{"formula": "MgCo2O4", "sg": "Pmmn, orthorhombic", "xc": "r2SCAN+rVV10", "cell volume per atom [Å3/atom]": 9}
{"formula": "HfNbV2S8", "sg": "P2/m, monoclinic", "xc": "DFT-LDA", "D_calc [g/cc]": 5.000, "average nearest-neighbor distance [Å]": 2.333, "a-axis length [Å]": 6.067, "lattice parameter b [Å]": 3.259, "c [Å]": 10.58, "angle between the a and c axes of the conventional cell [degrees]": 90.06}
{"formula": "W3MoSe8", "sg": "Pmm2", "xc": "HSEsol", "calculated smallest direct gap [eV]": 1.602}
{"formula": "InGa5N6", "sg": "Cm, monoclinic", "case": "under biaxial strain of +1.5% in the (001) plane", "xc": "GFN1-xTB (tight binding)", "cell volume per atom [Å3/atom]": 14}
{"formula": "HfWO4", "sg": "P4/mmm, tetragonal", "xc": "PET-OMat-S (machine-learned potential)", "remark": "without LO-TO splitting", "highest-frequency Γ mode without LO–TO splitting [cm⁻¹]": 650}
{"formula": "VCuO4", "sg": "Imma", "case": "+3% uniaxial strain along [001]", "xc": "GGA-PBE", "strain energy per atom [meV per atom]": 0.165, "applied uniaxial stress (σ > 0 for tension) [GPa]": 0.556}
{"formula": "InY2AlN4", "sg": "P-4m2, tetragonal", "xc": "HSE06@PBE", "calculated band gap [eV]": 1.2}
{"formula": "Pt2Ru3", "sg": "I4/mmm, tetragonal", "xc": "SevenNet-0 (machine-learned potential)", "cell volume per atom [Å3/atom]": 15}
{"formula": "TiSi2C3", "sg": "P3m1, trigonal", "case": "-2.25% biaxial strain in (0001), no Poisson relaxation", "xc": "mBJ", "CBM effective mass [m_e]": 0.53}
{"formula": "cubic perovskite BaZrO3", "xc": "SevenNet-0 (machine-learned potential)", "remark": "without LO-TO splitting", "highest-frequency Γ mode without LO–TO splitting [cm⁻¹]": 472, "experimental value": "highest zone-centre phonon = 520 cm⁻¹ (cubic perovskite, ceramic, IR spectroscopy)"}
{"formula": "1T-TaSe2", "case": "under biaxial strain of -2% in the (0001) plane", "xc": "r2SCAN+rVV10", "remark": "without LO-TO splitting", "highest-frequency Γ mode without LO–TO splitting [cm⁻¹]": 276}
{"formula": "Mg3ZnO4", "sg": "Cmmm", "case": "-0.8% uniaxial strain along [010]", "xc": "GGA-PBEsol", "cell volume per atom [Å3/atom]": 10}
{"formula": "LaTiO3", "sg": "P3m1, trigonal", "xc": "GGA-PBEsol", "cell volume per atom [Å3/atom]": 13, "experimental value": "LaTiO3 (Pm-3m): volume = 12.05 Å³/atom (diffraction)"}
{"formula": "GaAl4Sb5", "sg": "Imm2", "case": "+0.75% biaxial strain in the (100) plane", "xc": "GGA-PBEsol", "remark": "doubtful", "direction-averaged optical dielectric constant": 13.28, "polarization-averaged long-wavelength refractive index": 3.644}
{"formula": "SnSe", "case": "free-standing 2D crystal, at the lattice parameters of PbSe", "xc": "HSE06 hybrid DFT", "calculated smallest direct gap [eV]": 1.388}
{"formula": "W5Ge3", "sg": "P63/mcm", "case": "+0.5% biaxial strain in the (10-10) plane", "xc": "SevenNet-0 (machine-learned potential)", "strain energy per atom [meV per atom]": -0.809, "average in-plane stress (tensile positive) [GPa]": 0.386}
{"formula": "Lu2O2S", "sg": "P-3m1, trigonal", "xc": "GW (G0W0@PBE)", "remark": "doubtful", "calculated smallest direct gap [eV]": 4.030, "experimental value": "optical gap = 4.48 eV (at an unstated temperature, by diffuse reflectance, on a powder)"}
{"formula": "WNbS3Te", "sg": "P3m1", "xc": "PBE+D3(BJ)", "DOS within ~0.2 eV of EF [states/eV per atom]": 0.696}
{"formula": "HfTiO4", "sg": "I-4m2, tetragonal", "case": "under 10 GPa", "xc": "HSE06 hybrid DFT", "calculated band gap [eV]": 3.8, "experimental value": "HfTiO4 (orthorhombic, Pbcn): optical gap = 3.42 eV (nanostructure, nanocrystalline sputtered film, allowed indirect transition, optical transmission)"}
{"formula": "PbCu2O2", "sg": "I41/amd, tetragonal", "xc": "GGA-PBE", "D_calc [g/cc]": 7.803, "average nearest-neighbor distance [Å]": 1.984, "a-axis length [Å]": 5.591, "c [Å]": 9.973, "average distance from the Pb site to its 6 nearest neighbors [Å]": 2.708}
{"formula": "TaNb2Ru3", "sg": "P4/mmm, tetragonal", "xc": "SevenNet-0 (machine-learned potential)", "arithmetic mean of the Voigt and Reuss shear moduli [GPa]": 14.86, "modulus of elasticity (Hill average) [GPa]": 43.59, "elastic stiffness coefficient c11 [GPa]": 217.9, "elastic stiffness coefficient c12 [GPa]": 212.1, "elastic stiffness coefficient c13 [GPa]": 213.9, "elastic stiffness coefficient c33 [GPa]": 231.4}
{"formula": "HfSnS4", "sg": "P-3m1, trigonal", "xc": "r2SCAN+D3(BJ)", "a-axis length [Å]": 3.638, "c [Å]": 11.81, "D_calc [g/cc]": 5.218, "average nearest-neighbor distance [Å]": 2.551, "minimum distance from S to its nearest neighbors [Å]": 2.538, "d_max from S to its first coordination shell [Å]": 2.563}
{"formula": "quartz-type GeO2", "case": "under biaxial strain of +1% in the (0001) plane", "xc": "revPBE", "CBM effective mass [m_e]": 0.43}
{"formula": "WTiS3Te", "sg": "P3m1, trigonal", "xc": "DFT-LDA", "magnetic moment per atom [μB/atom]": 0.0}